{"formula": "cubic Al2RuTi", "sg": "#216", "xc": "WC", "calculated lowest direct bandgap [eV]": 0.463}
{"formula": "monoclinic PbAg2Cl4", "sg": "#12", "xc": "WC", "Θ_D (elastic) [K]": 122.1}
{"formula": "tetragonal CuLaCa2", "sg": "#99", "xc": "DFT-PBEsol", "lowest zone-centre optic mode frequency (negative when imaginary) [1/cm]": 76.99, "e-ph resistivity at 300 K (I ∥ ab) [μΩ cm]": 109.4, "300 K lattice-scattering resistivity along c [μΩ cm]": 130.0, "electron-phonon mass enhancement parameter λ": 0.733, "average distance an electron travels between collisions at 300 K [nm]": 1.624}
{"formula": "monoclinic antimony sulfobromide (SbSBr)", "sg": "#12", "case": "at 8 GPa", "xc": "MACE-MPA-0+D3(BJ) (machine-learned potential)", "volume [A^3/atom]": 22.4, "lab value": "SbSBr (Pnma) at ambient pressure: volume 26.18 Å³/atom (diffraction)"}
{"formula": "monoclinic AlGa3P3As", "sg": "#8", "xc": "DFT-HSE06", "calculated band gap [eV]": 2.09}
{"formula": "rhombohedral Zr3C2", "sg": "#166", "xc": "HISS+SOC", "calculated band gap [eV]": 0.00}
{"formula": "Cs2ZrCl4Br2", "sg": "C2/m", "xc": "vdW-DF2", "Θ_D (elastic) [K]": 147.2}
{"formula": "orthorhombic Ti2P2TeSe", "sg": "#44", "xc": "PET-OMat-S (machine-learned potential)", "volume [A^3/atom]": 17.9}